Simulation summary

| formula | space group | functional | volume per atom [Å³/atom] | lab value |
|---|---|---|---|---|
| Bi₂InTe₃ | P-3m1 | r2SCAN+rVV10 | 35 | - |
| CoPt₃ | P6₃/mmc | DFT-r2SCAN | 15 | CoPt3 (Pm-3m): volume = 14.06 Å³/atom (diffraction) |
| TlRuO₄ | P1 | DFT-r2SCAN | 13 | - |
| PdS2O7 | P63/m | vdW-DF-cx | 20 | - |
| Lu₄FeCo₃C₄ | P-4m2 | DFT-r2SCAN | 14 | - |
| ZrCo3Ge3 | P21/m | DFT-r2SCAN | 15 | - |
| Y₄Co₁₉Ir | Immm | DFT-r2SCAN | 14 | - |
| Zn₅O₄ | I-4 | DFT-r2SCAN | 12 | - |